At the PBEsol level, Bi₂Mg₂Ca [P-3m1, no. 164] shows a calculated minimum direct band gap of 0.513 eV.

According to HSE06, AlSb [F-43m, no. 216] has a calculated minimum direct band gap of 2.355 eV. Experimentally, it has a smallest direct gap of 2.27 eV (300 K).

According to LDA, CdK₄P₂ [R-3m, no. 166] (-1.6% [11-20] uniaxial strain) has a calculated minimum direct band gap of 0.796 eV.

According to r2SCAN, AlGa₃P₂As₂ [Amm2, no. 38] has a calculated minimum direct band gap of 1.520 eV.

According to PBE, InB₂N₃ [Cmc2₁, no. 36] has a calculated minimum direct band gap of 0.841 eV.

At the PBE level, W2Mo2SeS7 [Cm] (+3% biaxial strain in the (100) plane, other dimensions held) shows a calculated minimum direct band gap of 0.941 eV.

According to HSE06@PBE, SnBi2Sb2Te7 [P-3m1] (remark: doubtful: the step to a band edge, which was taken from another method's bands, may not hold here) has a calculated minimum direct band gap of 0.288 eV.

At the LDA level, Pb₂CdMgO₄ [P4mm, no. 99] shows a calculated minimum direct band gap of 1.628 eV.

According to GW (G0W0@PBE), Mg₃CdS₃Te [P3m1, no. 156] has a calculated minimum direct band gap of 2.216 eV.

According to HSE06@PBE, matlockite-type BaFI (+0.8% [100] uniaxial strain) has a calculated minimum direct band gap of 4.813 eV.

According to PBEsol, Cu₂GeS₃ [Cc, no. 9] (using the Cu₂GeSe₃ cell parameters) (remark: doubtful: the gap is so narrow that the bands may be crossed or inverted) has a calculated minimum direct band gap of 0.115 eV. Measurements on unstrained Cu2GeS3 (Cc) find a band gap of 1.65 eV (powder, 295 K, quantum-efficiency edge).

At the HSE06@PBE level, Sn₃CdO₄ [P4mm, no. 99] shows a calculated minimum direct band gap of 1.905 eV.

At the HSE06@PBE level, Si₅GeN₈ [Pm, no. 6] shows a calculated minimum direct band gap of 5.682 eV.

According to PBE0@PBE, Ge₂Si [I-4m2, no. 119] (-1% biaxial strain parallel to (110)) has a calculated minimum direct band gap of 1.472 eV.

According to PBE, CdLi₂SiS₄ [I-4, no. 82] (-2% [001] uniaxial strain) has a calculated minimum direct band gap of 3.328 eV. Experiment gives unstrained CdLi2SiS4 (Pmn21) a band gap of 3.76 eV.

According to TASK, orthorhombic ZnSiN₂ [Pna2₁, no. 33] ((010) plane strained biaxially by +2.4%, remaining dimensions unchanged) has a calculated minimum direct band gap of 4.459 eV.